Simulation summary

compound	symmetry	system	method	remark	result	experimental value
tetragonal perovskite PbTiO3	-	biaxial ε∥ = -2%, (001) plane	r2SCANh	-	calculated energy gap 3.08 eV	-
Sn4PbGeS6	C2/m, no. 12	-	rSCAN	doubtful: the gap is so narrow that the bands may be crossed or inverted	calculated direct gap Eg,dir 0.095 eV	-
hcp Ir	P63/mmc	at 10 GPa	DFT-r2SCAN	-	unit-cell parameter a 2.712 Å; c-axis lattice parameter 4.395 Å; density ρ 22.79 g/cm3; nearest-neighbor distance averaged over all atoms 2.699 Å; minimum distance from Ir to its nearest neighbors 2.699 Å; largest Ir–ligand distance in the first coordination shell 2.712 Å	Ir (fcc, Fm-3m) at ambient pressure: density = 22.4 g/cm³ (293 K)
InGaAlN3	Imm2, no. 44	-	PET-OMat-S (machine-learned potential)	-	formation energy per atom -0.59 eV atom⁻¹	-
MnSe	P63/mmc, no. 194	-	DFT-PBE	-	magnetization M 0.00 μB/atom	-
GeZr2O6	C2, no. 5	-	DFT-PBE	-	volume 21.7 Å³/atom	-
Al3Nb3N8	P-6, no. 174	under an applied pressure of 15 GPa	HSE06@PBE	-	calculated direct gap Eg,dir 2.923 eV	-
4H-BaRuO3	-	-	DFT-PBEsol	-	calculated energy gap 0.00 eV	-
fluorite-type GeO2	-	-	MACE-MPA-0 (machine-learned potential)	-	volume 9.3 Å³/atom	GeO2 (P42/mnm): volume = 9.26 Å³/atom (diffraction)
CdHgTe2	P3m1	-	DFT-r2SCAN	-	volume 35.5 Å³/atom	-
Ru2Ge3	P-4c2	+1.5% biaxial strain in the (001) plane	SevenNet-0 (machine-learned potential)	-	E_strained − E_unstrained 3.634 meV/atom; avg. in-plane stress (+ = tension) 2.442 GPa	-
gamma-TiH	P42/mmc	-1.2% biaxial strain in the (001) plane	DFT-r2SCAN	-	εzz (z normal to the (001) plane) 1.092 %	-
Ca3Cu2FeO6	P4/mmm, no. 123	biaxial ε∥ = +1%, (001) plane	DFT-PBEsol	-	volume 11.8 Å³/atom	-
SiGe3	P-6m2	-1% uniaxial strain along [1-100]	AM05	doubtful: so small a gap may close between the k-points	calculated energy gap 0.03 eV	-
NaH	Fm-3m	-	DFT (LDA)	-	volume 13.0 Å³/atom	volume = 14.53 Å³/atom (diffraction)
TaVN2	P3m1, no. 156	-2% [0001] uniaxial strain	DFT-PBEsol	-	density of states N(E) averaged over approximately EF ± 0.4 eV 0.536 states/eV per atom; axial stress under uniaxial loading (tensile positive) -13.56 GPa	-